DFT results

compound & symmetry & case & theory & remark & result & lab value \\
\hline
AgInW2O8 & P2/c & - & MACE-MPA-0 (machine-learned potential) & - & average volume per atom 13 A^3/atom & volume = 12.95 Å³/atom (diffraction) \\
MnAl2Te4 & I-42m & +5.4% shear strain between [001] and [100] & MACE-MPA-0 (machine-learned potential) & - & E_strain 5.674 meV atom⁻¹; stress in shear 1.042 GPa & - \\
Sn3C2Ge & P3m1 & at 2 GPa & r²SCAN+rVV10 & - & cell parameter a 3.559 Å; c-axis length 21.22 Å; mass density 6.459 g/cm³; mean nearest-neighbor separation 2.302 Å; shortest C nearest-neighbour distance 2.170 Å; d_max from C to its first coordination shell 2.186 Å & - \\
PbWO5 & Pmm2 & pressurized to 8 GPa & LAK & - & calculated lowest direct band-gap energy E_dir 1.344 eV & - \\
FeSbS & P21/c & - & DFT (PBE) & - & calculated electronic band gap 0.6 eV & - \\
TiO2 & P3121 & - & GLLB-SC & - & calculated electronic band gap 5.7 eV & TiO2 (anatase, I41/amd): band gap = 3.2 eV (bulk) \\
β-Cu2HgI4 & I-42m & - & DFT (PBE) & - & hole effective mass m_h* harmonically averaged over directions 0.444 m0 & - \\
InAlN2 & P4/mmm & - & PW91 & - & average volume per atom 11 A^3/atom & - \\
Li2MnF4 & Cmmm & -1% (001) biaxial strain & DFT (PBEsol) & - & total magnetic moment per atom 0.7 μB/atom & - \\
Ga3NPAs & P3m1 & lattice parameters set to Al3NPAs values & DFT (PBE) & - & mean nearest-neighbor separation 2.175 Å; average distance from the Ga site to its first coordination shell 2.245 Å & - \\
ε-TiH2 & - & -0.8% (001) biaxial strain & DFT (r2SCAN) & - & softest optical mode frequency at q = 0 (negative if unstable) 1096 cm⁻¹ & - \\
Si4GeSn3 & P2 & - & PET-OMat-S (machine-learned potential) & - & average volume per atom 26 A^3/atom & - \\
AuAgPb3 & C2 & uniaxial [001] strain of -4.5% & PET-MAD-S 1.6 (machine-learned potential) & - & average volume per atom 27 A^3/atom & - \\
TiNiAl2 & Pmc21 & - & EAM (force field) & - & bulk modulus K 74 GPa & - \\
TaAl & P4/mmm & - & DFT (PBEsol) & without LO-TO splitting & highest-frequency Γ mode without LO–TO splitting 305 cm⁻¹ & - \\
rock salt MgO & - & - & PBE+D3 & - & average volume per atom 9 A^3/atom & volume = 9.35 Å³/atom (300 K, diffraction) \\